Computed values

ZrCrNi4 in #216, tantalum at the zirconium position, 1 out of 4 / HISS (remark: not the ground state) / density of states within about 0.4 eV of the Fermi energy 0.404 states/eV per atom / degree of spin polarisation around EF -10.21 % / total magnetization of the cell 24.75 Bohr magnetons / maximum site-projected spin moment 3.920 Bohr magnetons
Ir2ZnGa in #225, indium at the gallium position, 1 out of 8 / r²SCAN / density of states within about 0.4 eV of the Fermi energy 0.282 states/eV per atom
AgCu19 in #2 / HSE06 / density of states within about 0.4 eV of the Fermi energy 0.228 states/eV per atom
Ta2W4Mo in #8, neutral antisite tantalum on the tungsten sublattice (site 1 of 4), periodic cell with 28 atoms / OFR2 / density of states within about 0.4 eV of the Fermi energy 0.478 states/eV per atom
Co3NiPt4Se16 in #1 / r²SCAN / density of states within about 0.4 eV of the Fermi energy 0.288 states/eV per atom
Y3Pd2Zn in #123, cobalt at the palladium position, 1 out of 8 / LDA (VWN) / density of states within about 0.4 eV of the Fermi energy 0.727 states/eV per atom
Ni4Zn3Ga in Pmma, neutral Ga vacancy, 32-atom cell / PBEsol / density of states within about 0.4 eV of the Fermi energy 0.467 states/eV per atom
YPd3Ga4 in P4/mmm / r²SCAN / density of states within about 0.4 eV of the Fermi energy 0.453 states/eV per atom
CaMg2Co9 in #12 / PBEsol / density of states within about 0.4 eV of the Fermi energy 1.189 states/eV per atom / degree of spin polarisation around EF -64.87 % / maximum site-projected spin moment 1.679 Bohr magnetons
LaTa6Sn6 in P6/mmm, neutral La interstitial, 26-atom cell / HSE06 / density of states within about 0.4 eV of the Fermi energy 0.336 states/eV per atom
Ni6AuZn5 in P2/m / HSE06 / density of states within about 0.4 eV of the Fermi energy 0.251 states/eV per atom
Ca2AuNi3Ge4 in P-4m2, neutral Au-on-Ni antisite (5-fold site), 30-atom cell / N12 / density of states within about 0.4 eV of the Fermi energy 0.496 states/eV per atom
VMoMn4 in #216, cobalt at the manganese position, 1 out of 16 / AM05 / density of states within about 0.4 eV of the Fermi energy 1.420 states/eV per atom
Ba7Al13 in #164, strontium at the barium position (site 2 of 4), 1 out of 14 / r²SCAN / density of states within about 0.4 eV of the Fermi energy 0.433 states/eV per atom
W3RhB3 in #63, carbon at the boron position (next to 2 B), 1 out of 18 / PBEsol / density of states within about 0.4 eV of the Fermi energy 0.401 states/eV per atom
IrCoCuSi in #216, palladium at the copper position, 1 out of 8 / PBEsol / density of states within about 0.4 eV of the Fermi energy 0.791 states/eV per atom
AgInSe2 in #166, gallium at the indium position, 1 out of 7 / r²SCAN / density of states within about 0.4 eV of the Fermi energy 0.279 states/eV per atom
TaWSSe3 in #187, vanadium at the tantalum position, 1 out of 6 / optPBE-vdW / density of states within about 0.4 eV of the Fermi energy 0.381 states/eV per atom / degree of spin polarisation around EF -4.31 % / total magnetization of the cell 2.212 Bohr magnetons / maximum site-projected spin moment 1.238 Bohr magnetons
Hf4Ta3C7 in C2/m / PBEsol / density of states within about 0.4 eV of the Fermi energy 0.244 states/eV per atom
InSn3Te4 in P4/mmm, neutral Te vacancy (next to 6 Sn), 32-atom cell / HSE03 / density of states within about 0.4 eV of the Fermi energy 0.258 states/eV per atom
Co4PtAl5 in P4/mmm / r²SCAN / density of states within about 0.4 eV of the Fermi energy 0.368 states/eV per atom
YNiP2 in #119, tellurium at the phosphorus position, 1 out of 18 / LDA / density of states within about 0.4 eV of the Fermi energy 0.319 states/eV per atom
HfNb2V3N6 in #156, neutral hafnium vacancy, periodic cell with 48 atoms / OFR2 / density of states within about 0.4 eV of the Fermi energy 0.375 states/eV per atom
Hf4InTe8 in #166, neutral indium self-interstitial, periodic cell with 26 atoms / MS1 / density of states within about 0.4 eV of the Fermi energy 0.393 states/eV per atom
Y3PdIn5 in #157, neutral indium vacancy (12-fold site), periodic cell with 27 atoms / LDA / density of states within about 0.4 eV of the Fermi energy 0.433 states/eV per atom
NbWO4 in I41md, neutral W-on-Nb antisite, 36-atom cell / HSE06 / density of states within about 0.4 eV of the Fermi energy 0.253 states/eV per atom
EuGa4 in #139 / HSE06 (remark: doubtful) / density of states within about 0.4 eV of the Fermi energy 0.200 states/eV per atom
rocksalt TiC, niobium at the titanium position, 1 out of 27 / PBEsol / density of states within about 0.4 eV of the Fermi energy 0.167 states/eV per atom
Ni5Al3 in #65 / optB86b-vdW / density of states within about 0.4 eV of the Fermi energy 0.452 states/eV per atom
tetragonal Rh2CoSb / PBEsol / density of states within about 0.4 eV of the Fermi energy 0.801 states/eV per atom / degree of spin polarisation around EF -38.84 % / maximum site-projected spin moment 1.601 Bohr magnetons [measured: ordered moment 2.24 μB (tetragonal D022 Heusler, single crystal, for Co, 10 K, single-crystal neutron diffraction)]
ZrGaAl2 in I4/mmm, neutral Al-on-Zr antisite, 36-atom cell / PBEsol+SOC / density of states within about 0.4 eV of the Fermi energy 0.323 states/eV per atom
Ti2Pt2Se7Te in #6 / rVV10 / density of states within about 0.4 eV of the Fermi energy 0.449 states/eV per atom